First-principles data

| Crystal | Symmetry | Case | observed | Theory | Remark | Result |
|---|---|---|---|---|---|---|
| Co₂WSi₆ | C222 | - | - | SCAN+rVV10 | - | density of electronic states g(E) within roughly 0.2 eV on either side of the Fermi level 0.706 states/eV per atom |
| In₄Ga₂As₃Sb₃ | P3m1 | - | - | Hartree-Fock+SOC | - | mean atomic volume 31 Å3/atom |
| ZrTiMo2Si2 | P4mm | - | - | vdW-DF-cx | doubtful: it includes the strain energy of another functional's geometry | formation energy per atom -0.6 eV per atom |
| Pb₄SnTe₅ | C2/m | - | - | DFT (r2SCAN) | - | formation energy per atom -0.5 eV per atom |
| NiSbAs | P2₁/c | at the lattice parameters of IrSbAs | - | DFT (r2SCAN) | - | density of electronic states g(E) within roughly 0.4 eV on either side of the Fermi level 0.490 states/eV per atom |
| CsInH₄ | F-43m | - | - | SCAN+rVV10 | - | harmonic mean of the directional hole effective masses 1.105 m₀ |
| NaSrInF6 | P312 | at 2.5 GPa | - | HSEsol | - | calculated Eg (direct) 7.881 eV |
| TaMoZnPt | Pmmm | - | - | optB88-vdW | - | mean atomic volume 16 Å3/atom |
| Cu2ZnCdV2O8 | C2/m | - | - | DD-RSH-CAM | - | calculated energy gap 3.6 eV |
| BaSi2 | P6/mmm | -3% biaxial strain in the (11-20) plane | unstrained BaSi2 (Pnma): band gap = 1.24 eV (diffuse reflectance) | DFT (r2SCAN) | - | calculated energy gap 0.0 eV |
| Hf₂GaBi₃ | P-4m2 | - | - | PET-MAD-S 1.6 (machine-learned potential) | - | formation energy per atom -0.2 eV per atom |
| CSi11 | P-4m2 | - | - | DFT (r2SCAN) | - | mean atomic volume 18 Å3/atom |
| VPd | Pmma | - | - | DFT (LDA) | - | formation energy per atom -0.2 eV per atom |
| Sc₄IrAg₃ | P4/mmm | - | - | PET-OMat-S (machine-learned potential) | - | elastic constant C44 52.55 GPa; νH 0.339; longitudinal sound velocity vl (polycrystalline) 4.302 km s⁻¹; transverse elastic wave velocity in the polycrystal 2.124 km s⁻¹; θD from elastic constants 264.4 K |
| ZnWF6 | P312 | - | - | DFT (LDA) | doubtful: a missing or small moment may come from starting with too little spin, or none | min. optical phonon freq. at Γ (imag. as negative) 106.8 cm^-1 |
| Zr₂SnS₂Se₄ | P3m1 | uniaxial [11-20] strain of +2.4%, laterally clamped | - | HISS | - | calculated Eg (direct) 1.930 eV |
| HfRu₄Pt | F-43m | - | - | DFT (PBEsol) | - | min. optical phonon freq. at Γ (imag. as negative) -78.44 cm^-1 |
| Ta₂TiMoSi₄ | Pmm2 | - | - | DFT (PBEsol) | - | θD from elastic constants 346.4 K |
| AgCuZnSiSe₄ | I-4 | - | - | HSE03+SOC | - | min. optical phonon freq. at Γ (imag. as negative) 50.96 cm^-1 |
| pyrochlore cadmium pyrotantalate | - | - | band gap = 3.35 eV | optPBE-vdW | - | calculated energy gap 2.0 eV |
| Al3As2P | P3m1 | - | - | PBEsol on HSE06 bands with spin–orbit coupling | - | direction-averaged μe at 300 K 467.1 cm²/(V s); basal-plane component of the electron mobility tensor at 300 K 469.9 cm²/(V s); electron mobility (∥ c, 300 K) 461.6 cm²/(V s); μp at 300 K (isotropic average) 225.6 cm²/(V s); 300 K ab-plane hole mobility μh 304.5 cm²/(V s); μh along c at 300 K 67.94 cm²/(V s) |
| LiTlZrF₆ | P312 | - | - | hybrid DFT (HSE06) | - | formation energy per atom -3.3 eV per atom |
| ZrNi₅ | Cmmm | - | ZrNi5 (F-43m): formation enthalpy = -0.362 eV per atom | DFT (PBEsol) | - | formation energy per atom -0.3 eV per atom |
| CaRuO₄ | I4₁/a | biaxially strained by +1% in the (001) plane, cell otherwise fixed | - | r2SCAN0 | - | calculated energy gap 3.3 eV |
| RbCa₂Cl₅ | Immm | +2.4% [010]/[100] shear strain | - | mBEEF | - | strain-induced change in total energy 0.254 meV/atom; τ 0.148 GPa |
| barium trisulfide (BaS₃) | Cmcm | - | BaS3 (P21212): volume = 24.16 Å³/atom (diffraction) | DFT (LDA) | - | mean atomic volume 28 Å3/atom |
| zinc tin nitride (ZnSnN₂) | R-3m | - | - | DFT (r2SCAN) | - | ρ 7.871 g/cm3; average nearest-neighbor distance ⟨dNN⟩ 2.221 Å; unit cell dimension a 3.167 Å; c lattice constant 15.45 Å; mean distance d_avg of the 6 nearest atoms from the Sn site 2.205 Å |
| CdAl₂GeSbAs₃ | Cm | - | - | WC | doubtful: it includes the strain energy of another functional's geometry | formation energy per atom -0.2 eV per atom |
| 3R-molybdenum disulphide | - | under biaxial strain of -0.8% in the (0001) plane | - | r2SCAN+D3(BJ) | - | calculated Eg (direct) 1.918 eV |
| Hf₂GaC | R-3m | - | - | r2SCAN+SOC | - | density of electronic states g(E) within roughly 0.2 eV on either side of the Fermi level 0.262 states/eV per atom; ⟨vF⟩ 6.680 10⁵ m/s |
| NaLiCdTiO₄ | I-4 | under biaxial strain of -1.5% in the (001) plane | - | DFT (PBEsol) | - | strain-induced change in total energy 0.902 meV/atom; avg. in-plane stress (+ = tension) -0.742 GPa |
| BaCaZn2Ga2 | P-3m1 | - | - | DFT (r2SCAN) | - | ρ 5.120 g/cm3; average nearest-neighbor distance ⟨dNN⟩ 2.868 Å; unit cell dimension a 4.575 Å; c lattice constant 8.009 Å; mean distance d_avg of the 12 nearest atoms from the Ca site 3.058 Å |